Task: estimate the WC result for In4I2BrCl (Cm).
Answer: volume 38 Å³/atom

Task: estimate the r2SCAN+rVV10 result for Ti2MnFeRu4 (I4/mmm).
Answer: volume 14 Å³/atom

Task: estimate the r2SCAN+D4 result for chalcopyrite AgAlSe2 (I-42d) (+1% uniaxial strain along [100]).
Answer: volume 24 Å³/atom
In experiments on unstrained AgAlSe2 (I-42d), the volume is 23.83 Å³/atom (diffraction).

Task: estimate the r2SCAN+D3(BJ) result for In5GaAs2Sb4 (Cm).
Answer: volume 31 Å³/atom

Q: What does GGA-PBEsol give for Sc3Ir2In3 (P-62m)?
A: The volume is 19 Å³/atom.

Q: What does r2SCAN+rVV10 give for TaV2Ru (F-43m)?
A: The volume is 14 Å³/atom.

Task: estimate the SevenNet-l3i5+D3(BJ) (machine-learned potential) result for AgZn2AlS4 (I-42m).
Answer: volume 20 Å³/atom

Task: estimate the SOGGA result for MgGeF6 (Fm-3m).
Answer: volume 13 Å³/atom